compound & space group & case & functional & result & expt. \\
\hline
MnCrAsP & Pm, #6 & (1,1) superlattice & SevenNet-0 (machine-learned potential) & formation energy -0.44 eV/atom & - \\
BiAlCsH & P3m1, #156 & - & LDA & formation energy -0.37 eV/atom & - \\
B19 IrW & - & - & PET-OMat-S (machine-learned potential) & formation energy -0.30 eV/atom & - \\
ordered Cs0.5K0.5BaSb & P-3m1, #164 & (1,1) superlattice & vdW-DF-C09 & bulk modulus 27 GPa & - \\
AgCuAuBr4 & I-4 & - & PBEsol+DMFT & largest lasting moment of a d shell in the paramagnet 0.004 μB; largest instantaneous moment of a d shell 0.162 μB; mass enhancement of the quasiparticles 1.000 & - \\
RuCo3Y2Si4 & P-4m2, #115 & - & PBEsol & density of states within about 0.4 eV of the Fermi level 0.597 states/eV per atom; spin polarisation near the Fermi level 3.50 % & - \\
InNiPtY & P63mc, #186 & - & PBEsol+DMFT & largest lasting moment of a d shell in the paramagnet 0.056 μB; largest instantaneous moment of a d shell 0.986 μB; mass enhancement of the quasiparticles 1.135 & - \\
Pd2AgGa & P4/mmm & - & SevenNet-l3i5 (machine-learned potential) & volume 15.9 Å³/atom & - \\
NiFeMn2 & Cmmm, #65 & - & r2SCAN & density of states within about 0.4 eV of the Fermi level 1.253 states/eV per atom; spin polarisation near the Fermi level 6.50 %; largest spin moment on one atom 2.885 μB & - \\
LiNbO3-type ZnSnO3 & R3c & - & HSE06 & lattice constant a 5.274 Å; lattice constant c 14.04 Å; density 6.837 g/cm³; mean distance to the nearest neighbour 2.012 Å; mean distance from Sn to its 6 nearest neighbours 2.069 Å & a = 5.262, c = 14.003 Å (powder) \\
ordered GeHf0.5Zr0.5O3 & Pm, #6 & (1,1) superlattice & r2SCAN & theoretical band gap 3.94 eV & - \\
AgCuP2N4 & I-4, #82 & (1,1) superlattice & r2SCAN & mean electron effective mass 0.45 m_e & - \\
PbInPt5Cu5 & Pmmm, #47 & (1,1) superlattice & MACE-MPA-0 (machine-learned potential) & volume 15.3 Å³/atom & - \\
CuLiRu2Sc4 & P4/nmm, #129 & (2,2) superlattice & PBEsol & formation energy -0.38 eV/atom & - \\
ordered Rb0.5K0.5NbO3 & Amm2, #38 & (1,1) superlattice & LDA & mean electron effective mass 0.58 m_e & - \\
delafossite copper scandium oxide & R-3m, #166 & - & LDA & formation energy -2.66 eV/atom & - \\